monoclinic MgCdZn₂O₄(010) slab in Cm, #8, 5.1 Å thick; HSE06@PBE; calculated VBM–CBM gap: 3.0 eV
rock-salt InAs(001) slab in Fm3̄m, #225, 11.5 Å thick; PBE; calculated VBM–CBM gap: 0.0 eV [measured: bulk InAs (phase not stated): band gap = 0.36 eV (direct, approximate value)]
trigonal SnSi₂CGe₂(112̄0) slab in P3m1, #156, 5.6 Å thick; r²SCAN; calculated VBM–CBM gap: 0.0 eV
RbInTe2, (101) film, about 8 Å thick, with K for the outermost Rb; HSEsol; calculated VBM–CBM gap: 2.1 eV
MoGaSi in P3212; PBE; calculated VBM–CBM gap: 0.0 eV
YTiSi in P4/nmm, (100) surface, 10.1 Å film; PBE; calculated VBM–CBM gap: 0.0 eV
orthorhombic Fe₂CoNi(001) slab in Cmcm, #63, 8.1 Å thick; PBEsol; calculated VBM–CBM gap: 0.0 eV
alpha-SnS in Pnma, #62, atomically thin sheet, number of layers: 3; r²SCAN+rVV10; calculated VBM–CBM gap: 1.2 eV [measured: SnS (Pnma): optical gap = 1.41 eV (film, 4 layers, 1.8 nm, optical absorbance)]
PbMgO2 in P4/nmm, (100) surface, 9.6 Å film; HSE06; calculated VBM–CBM gap: 2.3 eV
Ga2Al2P3As in Cm, (010) surface, 5.9 Å film; PBEsol; calculated VBM–CBM gap: 0.4 eV
GaAl3N4 in P3m1, (11-20) surface, 7.8 Å film; PBE0@PBE; calculated VBM–CBM gap: 4.4 eV [measured: Al0.75Ga0.25N (alloy, wurtzite, P63mc): band gap = 5.25 eV (film, 300 K, deep-UV photoluminescence)]
ZrNbCN in P3m1, (11-20) surface, 4.7 Å film; PBE; calculated VBM–CBM gap: 0.0 eV
W2CSi in P-6m2, (11-20) surface, 8.9 Å film; r²SCAN; calculated VBM–CBM gap: 0.0 eV
monoclinic In₂GaAlP₄(010) slab in Cm, #8, 10.0 Å thick; BLYP; calculated VBM–CBM gap: 1.2 eV [measured: bulk Al0.25Ga0.25In0.5P (alloy, F-43m): band gap = 2.25 eV (disordered alloy, at direct-indirect crossover composition)]
tetragonal YSc₂In₂N₅(110) slab in I4mm, #107, 7.0 Å thick; PBE; calculated VBM–CBM gap: 0.4 eV
α-cristobalite SiO2 in P41212, (001) surface, 8.8 Å film; LDA; calculated VBM–CBM gap: 3.5 eV [measured: bulk SiO2 (phase not stated): band gap = 9.0 eV (indirect)]
rhombohedral Al₂PAs in R3m, #160; HSE06; calculated VBM–CBM gap: 2.1 eV
Cs2ZrI6 in Fm-3m, (111) surface, 20.0 Å film; HSE06@PBE; calculated VBM–CBM gap: 3.1 eV
monoclinic In₃GaAs₄(010) slab in Cm, #8, 10.6 Å thick; PBEsol; calculated VBM–CBM gap: 0.7 eV [measured: bulk In3GaAs4 (alloy, F-43m): band gap = 0.57 eV (13 K, photoluminescence)]
2H-WS₂ in P6₃/mmc, #194, atomically thin sheet, number of layers: 2; HSE06@PBE; calculated VBM–CBM gap: 2.0 eV [measured: WS2 (monolayer, P63/mmc): optical gap = 1.97 eV (monolayer, photoluminescence)]
monoclinic Zn₂Sn₂Se₃Te₃ in Cm, #8, atomically thin sheet, layer number N = 1; PBEsol+D3(BJ); calculated VBM–CBM gap: 0.0 eV
tetragonal PaBr₄(101) slab in I4₁/amd, #141, 5.9 Å thick; HSEsol; calculated VBM–CBM gap: 2.7 eV
TaWMo in Fmm2, (010) surface, 9.1 Å film; PBEsol; calculated VBM–CBM gap: 0.0 eV
orthorhombic MgCdF₄(100) slab in Cmmm, #65, 7.0 Å thick; PBEsol; calculated VBM–CBM gap: 3.8 eV
monoclinic ZrTiO₄ in C2/m, #12; r²SCAN; calculated VBM–CBM gap: 3.2 eV [measured: ZrTiO4 (alloy, Pbcn): band gap = 3.65 eV (diffuse reflectance at room temperature)]
K4Mg3NiF12 in Im-3m; r²SCAN0; calculated VBM–CBM gap: 8.7 eV
K2Ag4Cl4IBr in Pm; AM05; calculated VBM–CBM gap: 2.0 eV
monoclinic HfTiS₂Se₂ in Pm, #6, atomically thin sheet, number of layers: 2; LDA; calculated VBM–CBM gap: 0.0 eV
monoclinic PtSe₂O₅ in C2/c, #15; r²SCAN+rVV10; calculated VBM–CBM gap: 1.0 eV
monoclinic YSc₄Al₂N₇ in Cm, #8; r²SCAN (remark: doubtful: this method may have relaxed the cell to another structure than the given one); calculated VBM–CBM gap: 0.9 eV
cubic Tl₆TaNbSe₈ in P4̄3m, #215; HSE06@PBE; calculated VBM–CBM gap: 2.6 eV
fluorite CdF₂(110) slab in Fm3̄m, #225, 3.8 Å thick; PBE0@PBE; calculated VBM–CBM gap: 6.2 eV [measured: bulk CdF2 (Fm-3m): band gap = 8.0 eV (approximate value)]